According to r2SCAN, NiSrSeO6 (P312, #149) (at p = 6 GPa) has a total (electronic + ionic) dielectric constant of 9.8. According to rVV10, ordered Mg0.5Hg0.5PbTe2 (P2/m, #10) (remark: doubtful: it includes the strain energy of another functional's geometry) has a formation enthalpy of -0.34 eV per atom. At the PBEsol level, SnZnCu2S4 (P-42m, #111) shows a formation enthalpy of -0.49 eV per atom. Experiment gives SnZnCu2S4 (I-4) a formation enthalpy of -468 kJ/mol, or -0.606 eV per atom (at 298 K, by reaction calorimetry from simple sulphides). At the Stillinger-Weber (force field) level, ordered Cd0.6Zn0.4S0.2Te0.8 (Cm, #8) (-2.4% equibiaxial strain in (010)) shows a strain energy per atom of 10.04 meV/atom and a mean in-plane stress (negative in compression) of -2.323 GPa. According to HSE06, HfTiNbGa (P4mm) has an elastic constant C13 of 94.62 GPa, an elastic constant C33 of 167.3 GPa, an elastic constant C44 of 77.41 GPa, a ν (Hill average) of 0.360, a longitudinal sound velocity vl (polycrystalline) of 4.433 km/s and a polycrystalline shear wave velocity of 2.072 km/s. According to PBEsol, WVHf (P3m1, #156) has an intrinsic resistivity at 300 K of 35.0 μΩ cm. At the MACE-MPA-0 (machine-learned potential) level, FeTi4 (I4/m, #87) (+1.6% equibiaxial strain in (001)) (remark: without LO-TO splitting) shows an ω_max(Γ) of 221 cm^-1. According to HSE06, Ga3P2Sb (P-4m2, #115) (in the unit cell of Al3P2Sb) has a calculated bandgap energy of 1.13 eV. Experimentally, Ga3P2Sb (alloy, F-43m) has a band gap of 1.65 eV (film). At the r2SCAN+D3(BJ) level, RuO4 (I-42m) (at 6 GPa) shows a mean atomic volume of 12.2 Å³ per atom. According to LDA, Al4CO4 (I-4, #82) has a direction-averaged hole mass mh (harmonic mean) of 4.930 m_0. According to HSE06, InSrO6I (P312, #149) has a mean atomic volume of 14.8 Å³ per atom. At the ωB97X level, Sr2SbAsH2 (Pm, #6) shows a calculated bandgap energy of 4.91 eV. At the r2SCAN+D3(BJ) level, CIN (R3m, #160) (at p = 4 GPa) (remark: without LO-TO splitting) shows an ω_max(Γ) of 2225 cm^-1. When CIN (R3m) at ambient pressure is measured, the highest zone-centre phonon is 2172 cm⁻¹ (78 K, Raman). According to HSE06+D3, Y2SSe2 (R-3m, #166) (in the unit cell of Bi2SSe2) has an average distance from each atom to its closest neighbor of 2.773 Å and an avg. NN distance at the Y site (6 neighbors) of 2.836 Å. At the r2SCAN level, TlPbNaBr6 (P312, #149) shows a mean atomic volume of 34.2 Å³ per atom. According to BEEF-vdW, In2GaAlAs4 (P3m1) has a calculated bandgap energy of 0.00 eV. According to LDA, SnAg3F7 (Cm, #8) has a calculated bandgap energy of 0.35 eV. At the PBEsol level, Ga2Rh3V (P4/mmm, #123) shows a frequency of the lowest Γ-point optical mode (negative values denote imaginary frequencies) of 92.48 cm^-1. At the G0W0+BSE level, ordered Ba0.25Sr0.75SnO3 (P4/mmm, #123) shows a n at 589 nm including e–h interaction of 2.000. According to MS-B86bl, NiMoZrSi3 (Amm2, #38) has a formation enthalpy of -0.41 eV per atom. At the HSE06 level, ordered Cs0.5K0.5MgSb0.5As0.5 (Imm2, #44) shows a mass density of 3.533 g cm⁻³, an average distance from each atom to its closest neighbor of 3.054 Å, a lattice parameter a of 6.690 Å, a lattice parameter b of 6.723 Å, a unit cell dimension c of 17.44 Å and an average distance from Sb to its 4 nearest neighbors of 2.928 Å. According to r2SCAN, Zn3Cu2 (R-3m, #166) has a mean atomic volume of 12.7 Å³ per atom. At the DD-r2SCANH level, ordered In0.5Al0.25Ga0.25S (Cm, #8) (+0.5% equibiaxial strain in (010)) shows a calculated bandgap energy of 1.87 eV. According to MACE-MPA-0 (machine-learned potential), NiRh2CoLa2 (C2/m, #12) (uniaxial [010] strain of -0.8%) has a strain energy per atom of 0.387 meV/atom and a uniaxial tensile stress (negative in compression) of -0.870 GPa. According to r2SCAN, ordered YP0.75Sb0.25 (Cmmm, #65) (remark: without LO-TO splitting) has an ω_max(Γ) of 296 cm^-1. At the rVV10 level, TiSTe (C2/m, #12) (remark: without LO-TO splitting) shows an ω_max(Γ) of 340 cm^-1. According to PBEsol, ordered Sc0.5Ga0.25Al0.25N (P4/mmm, #123) (-2.4% equibiaxial strain in (001)) has a strain energy per atom of 18.15 meV/atom and a mean in-plane stress (negative in compression) of -12.33 GPa. According to HSE06, CdAg2GeTe2Se2 (C2, #5) (+0.75% equibiaxial strain in (100)) has a calculated smallest valence-to-conduction band gap at the same k-point of 0.714 eV, a strain energy per atom of 0.466 meV/atom and a mean in-plane stress (negative in compression) of 0.331 GPa. At the r2SCAN+D3(BJ)-ATM level, NbOClBr2 (C2, #5) (uniaxial [100] strain of -1.6%) shows a mean atomic volume of 25.2 Å³ per atom. According to PBEsol, VZrTi2Ge2 (P-4m2, #115) (-1% equibiaxial strain in (001)) has a mean atomic volume of 16.1 Å³ per atom. According to SCAN, IrBaH6 (R-3m, #166) has a density of electronic states g(E) within roughly 0.2 eV on either side of the Fermi level of 0.534 states/eV per atom, a spin polarization around the Fermi energy of -96.13 % and a largest on-site spin moment of 0.914 Bohr magnetons. At the LAK level, Al5Cu4Ni (P4/mmm, #123) shows a density of electronic states g(E) within roughly 0.2 eV on either side of the Fermi level of 0.196 states/eV per atom.